Simulation summary

CaTaNbRu3 (I4/mmm) | HSE06 | computed band-gap energy: 0.00 eV
sodium bismuth double tungstate (C2/m, no. 12) | HSE06 | computed band-gap energy: 4.22 eV; vs experiment: NaBiW2O8 (alloy, I41/a): band gap = 3.5 eV (300 K, optical transmission)